DFT results

Q: What does WC give for In2SnSe [I-42d]?
A: The theoretical band gap is 0.00 eV.

Q: What does HSE06 give for LaAg4Si2 [I4/mmm]?
A: The density of states within about 0.2 eV of the Fermi level is 0.288 states/eV per atom.

Q: What does WC give for β-PtO2?
A: The theoretical band gap is 0.57 eV.
Measurements on PtO2 (P-3m1) find a band gap of 1.8 eV (nanostructure, quoted from Jin et al.).

Q: What does HSE12s give for La2GeTiO6 [R-3]?
A: The theoretical smallest direct gap is 2.442 eV.

Q: What does HSE06 give for PdWP2 [P63/mmc]?
A: The theoretical band gap is 0.00 eV.

Task: estimate the r²SCAN result for Si2CSn [Fmm2] (-3% isotropic strain within the (010) plane).
Answer: longest distance from Sn to its first shell of neighbours 2.171 Å and strain normal to the (010) plane 1.836 %

Task: estimate the rMS-RPBEl result for Co2FeAl [Fm-3m] (-3% equibiaxial strain in (001), other strain components zero).
Answer: magnetic moment 1.25 μB/atom
When unstrained Co2FeAl (Heusler, Fm-3m) is measured, the saturation moment per atom is 1.3 μB.

Q: What does HSE06 give for Pt (+0.5% isotropic strain within the (110) plane)?
A: The density of states within about 0.2 eV of the Fermi level is 1.408 states/eV per atom, the mean Fermi velocity is 5.047 10⁵ m/s, the energy relative to the unstrained cell is 0.018 meV/atom and the mean in-plane stress, positive in tension is 0.525 GPa.

Task: estimate the HSE06 result for Ta2W3N5 [P-6m2].
Answer: formation energy -0.49 eV/atom

Q: What does LDA give for SrAgNiZn [R3m]?
A: The density of states within about 0.2 eV of the Fermi level is 0.530 states/eV per atom and the mean Fermi velocity is 4.948 10⁵ m/s.

Q: What does GGA-PBEsol give for ordered Mg0.25Hg0.75Se0.5Te0.5 [Cmm2] (remark: without LO-TO splitting)?
A: The highest zone-center phonon is 280 cm-1.

Task: estimate the r²SCAN result for Y3CuIn2Al3 [P-62m].
Answer: volume 21.7 Å³/atom

Task: estimate the PET-MAD-S 1.6 (machine-learned potential) result for TaWRu4Pt2 [C2/m] (remark: without LO-TO splitting).
Answer: highest zone-center phonon 254 cm-1

Q: What does LDA give for MnCo2Pb [Fm-3m]?
A: The theoretical band gap is 0.00 eV.

Q: What does rVV10 give for Hf3TaS6TeSe [Cm]?
A: The density of states within about 0.4 eV of the Fermi level is 0.363 states/eV per atom, the highest zone-centre vibration of the computed cell is 313.5 cm⁻¹ and the energy of mixing from Hf3TaS6Se2 and Hf3TaS6Te2 in the C2/m structure is 2.365 meV/atom.

Q: What does rVV10 give for H5NF2 [Imm2]?
A: The theoretical band gap is 6.31 eV.